compound; space group; functional; remark; result; observed
rhombohedral ordered LaTe₀.₅S₀.₅; R-3m, no. 166; r²SCAN+rVV10; -; "σ_abs/V for a small spherical nanoparticle in water at λ = 400–700 nm 23 μm²/μm³; σ_abs/V for a small spherical nanoparticle in water at λ = 700–1350 nm 13 μm²/μm³"; -
MgTa2Pd9; I4/mmm; r2SCAN; -; "Ta 5d partial density of states at the Fermi level per eV per Ta atom 0.41; Pd 4d partial density of states at the Fermi level per eV per Pd atom 0.11"; -
rhombohedral AgSn(SO₄)₂; R-3, no. 148; r2SCAN; -; "m_e* (∥ ab) 1.1 m₀; electron effective mass along the c axis 3.0 m₀"; -
triclinic C₁₂H₁₂CdN₄O₅S; P-1, no. 2; r²SCAN+rVV10; -; energy separation between the two highest valence bands 0.01 eV; -
Rb2Nd2PaS6; C2/m; r²SCAN+rVV10; -; formation enthalpy -2.06 eV per atom; -
rhombohedral Ba₂PtZn₆Al; R-3m, no. 166; r2SCAN; -; "unscreened Drude plasma energy 2.91 eV; energy of the lowest plasmon mode 10.61 eV; quasi-static Q_LSPR (−ε_1/ε_2) at 633 nm 0.30; solar absorptance at zero transmittance 39 %; T_lum (film thickness 10 nm) 26 %; hyperbolic bandwidth 0.00 eV"; -
monoclinic ZnCr₂O₇; P2₁, no. 4; r2SCAN; -; second-order elastic constant C46 -1.3 GPa; -
orthorhombic MnP₃; Pnma, no. 62; r2SCAN; metallic, and in good metals electrons carry most of the heat; "Pugh's ductility index (B/G) 1.18; longitudinal speed of sound 7.49 km s⁻¹; v_t 4.73 km s⁻¹; average elastic wave velocity v_m 5.20 km s⁻¹; θ_D 633 K; lower limit of lattice thermal conductivity 1.6 W m⁻¹ K⁻¹"; -
La3Au4Si4; Immm; r2SCAN; -; "second-order elastic constant C44 56.2 GPa; second-order elastic constant C55 68.2 GPa; second-order elastic constant C66 48.4 GPa"; -
hexagonal Au₃In; P6₃/mmc, no. 194; r2SCAN; -; "L* (CIELAB colour) 82; a* (CIELAB colour) -1; b* (CIELAB color) 1; C*_ab 1"; -
orthorhombic MnGeO₄; Cmmm, no. 65; r²SCAN+U; -; "manganese 3d occupation number per atom 4.8; mean energy of the filled manganese 3d states measured from the valence band edge -4.41 eV; germanium 4s occupation number per atom 0.6; mean energy of the filled germanium 4s states measured from the valence band edge -8.45 eV; germanium 4p occupation number per atom 0.9; mean energy of the filled germanium 4p states measured from the valence band edge -5.36 eV"; -
CaReN2; P4/mmm; r2SCAN; -; "real part of the dielectric function at 633 nm 1.8; ε″(633 nm) 14"; -
cubic Fr₂NaIrF₆; Fm-3m, no. 225; r2SCAN; -; energy separation between the two highest valence bands 0.00 eV; -
orthorhombic Ba₂LaAlSe₅; Cmc2₁, no. 36; r²SCAN + spin-orbit coupling; -; "valence-band spin splitting 0.00 meV; coefficient α of the SOC-induced valence-band spin splitting 0.12 eV Å; conduction-electron spin splitting 0.00 meV; SOC-induced spin-splitting parameter α (conduction band) 0.05 eV Å"; -
CsTbMgTe3; Cmcm; r²SCAN+rVV10; -; effective mass of electrons 0.52 m₀; -
monoclinic Na₂MnPd₂O₆; C2/m, no. 12; r²SCAN+U; -; "Pd–O nearest-neighbor distance 2.01 Å; Mn–O nearest-neighbor distance 2.10 Å; Na–O nearest-neighbor distance 2.36 Å"; -
tetragonal Ba₂Bi₃; P4/mbm, no. 127; r²SCAN+rVV10; -; cell volume per atom 38.4 Å³ per atom; Ba2Bi3 (Immm): volume = 38.43 Å³/atom (293 K, diffraction)
SrRuPdGe2; I-4m2; r2SCAN; -; "ruthenium 4d occupation number per atom 7.6; barycentre of the filled part of the Ru 4d band referenced to the Fermi energy -2.36 eV; palladium 4d occupation number per atom 9.3; barycentre of the filled part of the Pd 4d band referenced to the Fermi energy -4.05 eV; germanium 4s occupation number per atom 1.5; barycentre of the filled part of the Ge 4s band referenced to the Fermi energy -9.05 eV"; -
monoclinic LiCr₂P₃O₁₀; P2₁/m, no. 11; r²SCAN+U; -; cell volume per atom 11.4 Å³ per atom; -
monoclinic VSbO₂Cl; P2₁/m, no. 11; HSE06; -; max abs(m) in V atomic spheres 2.21 μB; -
monoclinic ordered LiGaTe₁.₅Se₀.₅; C2, no. 5; r²SCAN+rVV10; -; "effective hole mass along a direction 15° from the a axis 0.24 m₀; hole effective mass along the b axis 0.97 m₀; effective hole mass along a direction tilted 15° from the normal to the a–b plane 3.3 m₀"; -
CaPd4Bi2; P42/mnm; r2SCAN; -; "interband imaginary permittivity ε″ at 0.5 eV 79; interband imaginary permittivity ε″ at 0.75 eV 62; interband imaginary permittivity ε″ at 1 eV 45; interband imaginary permittivity ε″ at 1.25 eV 31; interband imaginary permittivity ε″ at 1.5 eV 22; interband imaginary permittivity ε″ at 2 eV 16"; -
AuSc6Se5; C2/m; r2SCAN; -; "interband imaginary permittivity ε″ at 0.5 eV 41; interband imaginary permittivity ε″ at 0.75 eV 37; interband imaginary permittivity ε″ at 1 eV 30; interband imaginary permittivity ε″ at 1.25 eV 26; interband imaginary permittivity ε″ at 1.5 eV 18; interband imaginary permittivity ε″ at 2 eV 8.1"; -
monoclinic Y₆SbP₂Se₃; C2/m, no. 12; r2SCAN; -; "interband imaginary permittivity ε″ at 3 eV 6.4; interband imaginary permittivity ε″ at 5 eV 8.1"; -